Within HSE06, the (11-20) surface plane of trigonal Si$_4$CGe$_3$ (P3m1) (film thickness 7.4 Å) is found to have an ionization energy of 5.21 eV. Within MS2, β-As2Te3 (R-3m) is found to have a theoretical band gap of 0.19 eV. In the lab, As2Te3 (alpha, monoclinic, C2/m) shows a band gap of 0.46 eV.